DFT results

1. Sn3Ge2 [Imm2], at 0.5 GPa: AM05 volume 29.9 Å³/atom
2. hexagonal AgKF2 [P63/mmc, #194]: PET-OMat-S (machine-learned potential) volume 17.5 Å³/atom
3. tetragonal CaGe2Ir2 [I4/mmm, #139]: optB88-vdW volume 19.1 Å³/atom
4. monoclinic FeCa2N2 [C2/m, #12]: HSE (remark: not the ground state; doubtful) volume 15.7 Å³/atom
5. tetragonal cadmium germanium nitride (CdGeN2) [I-42d, #122], biaxially strained by +1.6% in the (001) plane: PET-OMat-S (machine-learned potential) volume 13.7 Å³/atom
6. monoclinic HgPb3STe3 [Pm, #6]: LDA volume 35.0 Å³/atom
7. tetragonal Pt2Mo [I4/mmm, #139]: SCAN volume 15.1 Å³/atom; vs measured: Pt2Mo (Immm): volume 15.06 Å³/atom (diffraction)
8. orthorhombic HfWSi2 [Imm2, #44]: r²SCAN+D3(BJ)-ATM+SOC volume 15.9 Å³/atom